DFT results

Within r2SCAN, Sb(PO4)(OH) in #2 is found to have a volume of 12.4 Å³/atom.
Within HSE06, Ca2MnSi2O7 in P-421m is found to have a volume of 13.3 Å³/atom.
V3CAs in #63 was studied in r2SCAN+rVV10, where its volume equals 11.9 Å³/atom. In the lab, V3CAs (Cmcm) shows a volume of 12.21 Å³/atom (diffraction).
Y3AlO in #221 was studied in r2SCAN, where its volume equals 21.0 Å³/atom.
Within r2SCAN, Ag7ZnCr8Zr8S32 in #42 is found to have a volume of 20.4 Å³/atom.
Within r2SCAN+rVV10, In31RuTe16Se32 in #8 is found to have a volume of 33.5 Å³/atom.
Within r2SCAN, Nd2BiO in #129 is found to have a volume of 25.0 Å³/atom.
Within r2SCANh, pyrite-type ZnSe2 in Pa-3 is found to have a volume of 20.8 Å³/atom.
K2UOS3 in Immm was studied in r2SCAN, where its volume equals 25.8 Å³/atom.
Within r2SCAN+rVV10, sphalerite ZnTe is found to have a volume of 28.1 Å³/atom. In the lab, it shows a volume of 28.22 Å³/atom (diffraction).
Th2C2S in #15 was studied in r2SCAN, where its volume equals 19.1 Å³/atom.
CaSiAsP in #24 was studied in r2SCAN, where its volume equals 22.9 Å³/atom.